Fe (Im-3m): calculated and measured properties

Net moment. Calculations give 2.091 μB/atom with DFT (PBEsol), 2.02 μB/atom with WC, 1.958 μB/atom with DFT-LDA, 2.419 μB/atom with DFT (r2SCAN), 2.041 μB/atom with DFT (PBE) and 2.242 μB/atom with RPBE. Measurements give 2.22 μB (saturation moment per atom, magnetization).

Lattice constant a. Calculations give 2.75 Å with DFT-LDA. Experiment gives 2.866 Å (α), 2.87 Å (298 K), 2.86 Å (α, bcc, 293 K) and 2.866 Å (bcc, powder XRD).

Shear modulus. Calculations give 81.4 GPa with PET-OMat-S (machine-learned potential), 98.97 GPa with DFT (PBEsol), 80.37 GPa with EAM (force field), 116.8 GPa with DFT-LDA and 69.33 GPa with DFT (PBE). In the lab it is 81.6 GPa (bcc) and 82 GPa (α bcc).

Transverse speed of sound. Calculations give 3.625 km/s with DFT-LDA, 3.399 km/s with DFT (PBEsol) and 2.933 km/s with DFT (PBE). Measurements give 3240 m/s, or 3.24 km/s (293 K), 3.25 km/s (bcc, 298 K), 3.23 km/s (293 K, isotropic solid) and 3.2 km/s (isotropic average).

Poisson's ratio. Calculations give 0.301 with DFT-LDA, 0.302 with DFT (PBEsol) and 0.323 with DFT (PBE). Measurements give 0.29 (α, 298 K) and 0.28 (welded).

C12. Calculations give 81.94 GPa with PET-OMat-S (machine-learned potential), 135.7 GPa with DFT (PBE), 195.2 GPa with DFT-LDA, 169.6 GPa with DFT (PBEsol) and 135.7 GPa with EAM (force field). Measurements give 136 GPa (single crystal, 300 K), 141 GPa (α, bcc, single crystal, 298 K) and 135 GPa (α, single crystal, 298 K).